Co-Zn compound CoZn<sub>3</sub> (space group I4/mmm), using the CoPt<sub>3</sub> cell parameters by r2SCAN meta-GGA -> density of states within about 0.2 eV of the Fermi level 0.354 states/eV per atom, mean Fermi velocity 5.895 10⁵ m/s, spin polarisation near the Fermi level -37.46 %, largest spin moment on one atom 1.671 μB
A15 trivanadium silicide, -2% [110] uniaxial strain by DFT-LDA -> density of states within about 0.2 eV of the Fermi level 1.346 states/eV per atom, energy relative to the unstrained cell 0.100 meV/atom, uniaxial stress, positive in tension -2.561 GPa
nickel copper antimonide NiCuSb<sub>2</sub> (space group P-3m1) by TPSS -> density of states within about 0.2 eV of the Fermi level 0.378 states/eV per atom, mean Fermi velocity 7.449 10⁵ m/s
Nb-Pd compound Nb<sub>2</sub>Pd<sub>3</sub> (space group Immm) by HSEsol -> density of states within about 0.2 eV of the Fermi level 0.555 states/eV per atom
L12 CrPt<sub>3</sub> (space group Pm-3m), (110) biaxial strain, ε = +0.75% by v2-sregTM -> density of states within about 0.2 eV of the Fermi level 1.206 states/eV per atom, mean Fermi velocity 2.856 10⁵ m/s, spin polarisation near the Fermi level 51.64 %, largest spin moment on one atom 2.844 μB; vs measured: unstrained CrPt3 (Pm-3m): ordered moment = 2.88 μB (for Cr, polarized neutron diffraction)
Ga<sub>3</sub>AlN<sub>3</sub>As (space group Pm) by DFT-LDA -> density of states within about 0.2 eV of the Fermi level 0.063 states/eV per atom
WP2 (space group Cmc21), +1% biaxial strain in the (100) plane by DFT (PBEsol) -> density of states within about 0.2 eV of the Fermi level 0.180 states/eV per atom, energy relative to the unstrained cell 3.932 meV/atom, mean in-plane stress, positive in tension 4.279 GPa
Ca-Y-Pt-Ga compound CaYPt<sub>4</sub>Ga<sub>2</sub> (space group P-6m2) by r2SCAN meta-GGA -> density of states within about 0.2 eV of the Fermi level 0.435 states/eV per atom